DFT results

ordered Ga0.4Al0.6N [C2/m] by PBEsol -> calculated lowest direct band-gap energy E_dir 2.652 eV; vs expt.: Ga0.4Al0.6N (alloy, P63mc): band gap = 5.0 eV (film, 10 K, band-edge photoluminescence peak)
CsZnP [P-6m2], -0.8% uniaxial strain along [1-100] by r2SCAN -> average volume per atom 28.1 A^3/atom
Cu7Ag2 [P-31m], +1.5% shear strain between [0001] and [1-100] by r2SCAN -> strain-induced change in total energy 0.434 meV/atom, shear component of the stress tensor 0.717 GPa
tantalum rhenium germanide TaReGe [P-62m] by PET-OMat-S (machine-learned potential) -> average volume per atom 15.7 A^3/atom
yttrium scandium niobium carbide YScNb3C4 [Cm], -1.2% (001) biaxial strain by r2SCAN -> lattice constant a 10.54 angstrom, b 3.170 angstrom, c lattice constant 8.121 angstrom, crystal density 6.368 g/cc, mean NN distance 2.189 angstrom, shortest Sc–X distance (X in the first shell) 2.228 angstrom
Sc2CrNi9 [P4/mmm], +1.5% uniaxial strain along [001] by PBEsol -> strain averaged over the two transverse directions -0.498 %
lead monosulfide [Pm-3m], at p = 3 GPa by PBEsol+D3 -> average volume per atom 21.5 A^3/atom; vs expt.: PbS (Fm-3m) at ambient pressure: volume = 26.06 Å³/atom (250 K, diffraction)
C28H20N2O4 [C2/c], at p = 1.5 GPa by rVV10 -> lowest optical-branch frequency at the BZ center (negative for an imaginary mode) 38.10 cm^-1
SbAlCl6 [C2/m], -1% (010) biaxial strain by CHGNet 0.3.0+D3(BJ) (machine-learned potential) -> strain-induced change in total energy 0.260 meV/atom, avg. in-plane stress (+ = tension) -0.139 GPa
intermetallic RuPdCo [P3m1] by PBEsol -> formation energy 0.11 eV per atom
SnSi8C [R3m] by GFN1-xTB (tight binding) -> average volume per atom 20.6 A^3/atom
MnNiTe2O8 [P-3m1] by MS2 (remark: doubtful: it includes the strain energy of another functional's geometry) -> formation energy -1.12 eV per atom
ZrGeSeTe3 [Cmc21] by PET-OMat-S+D3(BJ) (machine-learned potential) -> Hill shear modulus 21.24 GPa, modulus of elasticity (Hill average) 52.48 GPa, Poisson's ratio ν_H in the Hill approximation 0.235
Ag2HgSnSe4 [Pmn21], +1% uniaxial strain along [010] by PBEsol -> average volume per atom 27.4 A^3/atom; vs expt.: unstrained Ag2HgSnSe4 (Pmn21): volume = 27.13 Å³/atom (diffraction)
ordered In0.4Ga0.6As [Imm2] by LAK -> formation energy -0.46 eV per atom
ordered HgS0.5Se0.5 [R3m], R3m atomic arrangement with 38% mixed pairs by PBEsol -> formation energy -0.18 eV per atom